Simulation summary

When Al5InGa2N6As2 (space group No. 44) is calculated with PET-OMat-S (machine-learned potential), the formation enthalpy is -0.60 eV atom⁻¹. When Ta3Co8Al (space group No. 12) is calculated with GGA-PBE, the average volume per atom is 12.3 Å3/atom. When defect stannite ZnIn2Se4 is calculated with GGA-PBEsol, the calculated Eg is 0.80 eV. In the lab, ZnIn2Se4 (I-42m) shows a band gap of 1.82 eV (film, 293 K, optical absorption). We ran SCC-DFTB (tight binding) on a (110) slab of 3C-Ag (17.6-Å-thick slab) and found that its electronic density of states near the Fermi level (within about 0.2 eV) is 0.344 states/eV per atom. We ran SevenNet-0 (machine-learned potential) on PdNiGe2 (space group No. 31) and found that its wavenumber of the lowest-lying optical phonon at the Brillouin zone centre (negative if imaginary) is 58.58 1/cm. When Na2Re2AsP (space group P4mm) (under +3% of biaxial strain in the (001) plane) is calculated with optB88-vdW, the electronic density of states near the Fermi level (within about 0.4 eV) is 0.574 states/eV per atom. We ran LDA on a neutral selenium vacancy (VSe) (site 1 of 3) in Nb2Se3Te (space group No. 156) (biaxial ε∥ = +1% on (0001), 24 atoms/cell) (remark: doubtful) and found that its electronic density of states near the Fermi level (within about 0.4 eV) is 0.579 states/eV per atom. We ran LDA on Mg2STe (space group No. 31) and found that its formation enthalpy is -1.09 eV atom⁻¹. When a (11-20) slab of Ca3S2Se (space group No. 187) (4.0-Å-thick slab) is calculated with LDA (remark: doubtful: it includes the strain energy of another functional's geometry), the specific surface energy is 0.71 J m⁻². We ran r²SCAN on Zn2Cd2S2SeTe (space group No. 6) and found that its mean Zn–neighbor distance (4 nearest neighbors) is 2.465 Å. When CdMg2ZnS3Se (space group No. 8) is calculated with GGA-PBEsol, the conduction-band effective mass is 0.19 mₑ. We ran PET-OMAD-S (machine-learned potential) on bismuth at the silicon position (BiSi) (next to 4 Si) in SnSi7 (space group No. 215) (substituted fraction x = 1/28) and found that its substitution energy E_sub is 1.21 eV. When a neutral C vacancy (site 2 of 2) in Nb4CP3 (space group P3m1) (48-atom cell, from the pure elements) is calculated with LDA, the E_f is 2.16 eV. We ran GGA-PBE on Hg (space group Im-3m) and found that its average volume per atom is 29.4 Å3/atom. Experimentally, Hg (P21/c) has a volume of 45.13 Å³/atom (diffraction). We ran r2SCAN+D3(BJ) on a two-dimensional (2D) nanosheet of 1T-HfS2 (thickness of 2 layers) and found that its cleavage energy is 0.35 J m⁻². When a (010) film of TiMo (about 12 Å thick ({110} on the underlying cubic axes), with Ta for the outermost Ti) is calculated with GGA-PBE, the E_vac − EF is 4.75 eV. When a two-dimensional (2D) nanosheet of Ti2Cl3Br3 (space group No. 8) (thickness of 2 layers) is calculated with PBE+D3(BJ) (remark: doubtful), the VBM depth below vacuum is 5.15 eV. We ran r²SCAN on a (0001) slab of ilmenite-type NiTiO3 (9.0-Å-thick slab) (remark: not the ground state) and found that its CBM depth below vacuum is 6.31 eV. We ran GGA-PBE on the (10-10) surface of NiAs-type NiBi (space group P63/mmc) (7.1 Å film) (remark: doubtful: it includes the strain energy of another functional's geometry) and found that its specific surface energy is 0.66 J m⁻². We ran GGA-PBE on a two-dimensional (2D) nanosheet of Hf2ZrSn3Se12 and found that its calculated Eg is 0.00 eV. We ran GGA-PBEsol on LiSi2N3 (space group No. 36) and found that its average volume per atom is 9.7 Å3/atom. When SrZrO3 (space group No. 62) is calculated with GGA-PBEsol, the unit-cell parameter a is 5.816 Å, the lattice parameter b is 8.163 Å, the c-axis length is 5.758 Å, the D_calc is 5.512 g/cm^3, the average nearest-neighbour interatomic distance is 2.173 Å and the minimum nearest-neighbour distance is 2.093 Å. As measured, it has a = 5.796, b = 5.817, c = 8.205 Å (orthorhombic perovskite, 295 K, Pbnm setting, powder XRD, on the paper's own axes) and a density of 5.48 g/cm³. We ran LDA on copper at the magnesium position (CuMg) in Cs2Mg2Br3I3 (space group No. 187) (substituted fraction x = 1/6) (remark: doubtful: it includes the strain energy of another functional's geometry) and found that its substitution energy E_sub is 3.80 eV. We ran LDA on TiVRuC (space group No. 164) and found that its electronic density of states near the Fermi level (within about 0.4 eV) is 0.695 states/eV per atom. When a (110) slab of CsRbPtCl6 (space group No. 216) (11.0-Å-thick slab) is calculated with GGA-PBE, the VBM depth below vacuum is 6.76 eV. When a (110) slab of body-centered cubic Nb (11.7-Å-thick slab) is calculated with GGA-PBE, the average nearest-neighbour interatomic distance is 2.792 Å, the distance between the top and bottom atomic planes of the slab is 9.142 Å and the minimum nearest-neighbour distance is 2.774 Å. We ran MACE-MPA-0 (machine-learned potential) on YSc4N5 (space group No. 12) and found that its average volume per atom is 12.2 Å3/atom. We ran PET-OMAD-S (machine-learned potential) on ZrTiO4 (space group No. 18) and found that its average volume per atom is 11.2 Å3/atom. When gold at the copper position (AuCu) in CuSnO2 (space group No. 99) (substituted fraction x = 1/8) is calculated with PBE+D3(BJ) (remark: doubtful), the electronic density of states near the Fermi level (within about 0.4 eV) is 0.376 states/eV per atom. When InGaSTe (space group No. 31) is calculated with PET-OMAD-S (machine-learned potential), the wavenumber of the lowest-lying optical phonon at the Brillouin zone centre (negative if imaginary) is 36.59 1/cm. When a (100) slab of LaCuOS (space group No. 129) (7.9-Å-thick slab) is calculated with LDA (remark: doubtful: it includes the strain energy of another functional's geometry), the specific surface energy is 0.94 J m⁻². We ran AM05 on gold at the zinc position (AuZn) in K4ZnAs2 (space group No. 166) (substituted fraction x = 1/4) and found that its net spin magnetic moment per cell is 1 μ_B and its highest spin magnetic moment among all atomic sites is 0.141 μ_B.